First-principles data

When FeCo$_2$Ni$_9$ (space group #123) (at 4 GPa) is calculated with SevenNet-0 (machine-learned potential), the average volume per atom is 10.7 Å³ per atom. We ran r²SCAN on FePd$_7$ (space group #225) and found that its average volume per atom is 14.7 Å³ per atom. We ran HSE on InS (space group #139) (at 0.5 GPa) and found that its average volume per atom is 22.1 Å³ per atom. In the lab, InS (Pnnm) at ambient pressure shows a volume of 23.29 Å³/atom (diffraction). We ran GGA-PBEsol on Ag2CuAu2 (space group I4mm) and found that its average volume per atom is 15.7 Å³ per atom. We ran r²SCAN on SrC2 (space group P-1) and found that its average volume per atom is 19.1 Å³ per atom. Measurements on SrC2 (I4/mmm) find a volume of 19.09 Å³/atom (diffraction). We ran HSE06+D3 on N (space group P63/mmc) (-1% biaxial strain in the (0001) plane) (remark: doubtful: two programs disagree under rev-vdW-DF2) and found that its average volume per atom is 21.3 Å³ per atom. When hexagonal ZrO (at 15 GPa) is calculated with TPSS, the average volume per atom is 12.1 Å³ per atom. When ZrO (Fm-3m) at ambient pressure is measured, the volume is 12.33 Å³/atom (diffraction). When YPd$_5$Se (space group #123) is calculated with MACE-MPA-0 (machine-learned potential), the average volume per atom is 17.8 Å³ per atom. We ran HISS on SrCd4Mg (space group P4/mmm) and found that its average volume per atom is 25.3 Å³ per atom. When Cr2AlC (space group R3m) is calculated with HSE, the average volume per atom is 10.7 Å³ per atom. When ordered In$_{0.25}$Ga$_{0.75}$Sb$_{0.5}$As$_{0.5}$ (space group #156) (+2.4% uniaxial strain parallel to [1$\bar{1}$00]) is calculated with PET-MAD-S 1.6 (machine-learned potential), the average volume per atom is 27.6 Å³ per atom. We ran DFT-LDA on Bi2Te3-type In2Te3 (space group R-3m) (at 1 GPa) and found that its average volume per atom is 28.6 Å³ per atom. As measured, In2Te3 (F-43m) at ambient pressure has a volume of 35.18 Å³/atom (diffraction). We ran rigid-ion Morse (force field) on TiMnO3 (space group R3c) (at 5 GPa) and found that its average volume per atom is 10.5 Å³ per atom. Experimentally, TiMnO3 (R-3) at ambient pressure has a volume of 10.89 Å³/atom (diffraction). When In4Te2SeS (space group R3m) (+0.75% biaxial strain in the (0001) plane) is calculated with vdW-DF3-opt1, the average volume per atom is 31.3 Å³ per atom. When CaGa$_2$Te$_4$ (space group #111) is calculated with GGA-PBEsol, the average volume per atom is 35.8 Å³ per atom. When Cs$_2$PdTeO$_6$ (space group #164) is calculated with PET-OMAD-S (machine-learned potential), the average volume per atom is 19.2 Å³ per atom. We ran r2SCAN+rVV10 on C16H11ClO (space group P1) (+2.25% uniaxial strain along [010]) and found that its average volume per atom is 9.9 Å³ per atom. Experimentally, unstrained C16H11ClO (P1) has a volume of 10.22 Å³/atom (100 K, diffraction). We ran HSE on Sc4ZrN5 (space group I4/m) (+0.5% biaxial strain in the (100) plane) and found that its average volume per atom is 11.5 Å³ per atom. When C$_4$Cl$_3$CoO$_4$Sn (space group #146) is calculated with HSE06+D3, the average volume per atom is 21.1 Å³ per atom. When rock-salt TaC (space group Fm-3m) is calculated with HSE, the average volume per atom is 11.0 Å³ per atom. When it is measured, the volume is 11.04 Å³/atom (diffraction). We ran PET-OMat-S (machine-learned potential) on V3Mo2 (space group R-3m) and found that its average volume per atom is 14.3 Å³ per atom. We ran r²SCAN on V$_4$Ga$_2$GeC (space group #164) and found that its average volume per atom is 13.1 Å³ per atom. When Sc$_4$BiSe$_3$ (space group #139) is calculated with r²SCAN, the average volume per atom is 22.2 Å³ per atom. We ran GGA-PBEsol on Zr$_4$TaN$_4$ (space group #87) (+1% (001) biaxial strain) and found that its average volume per atom is 12.9 Å³ per atom.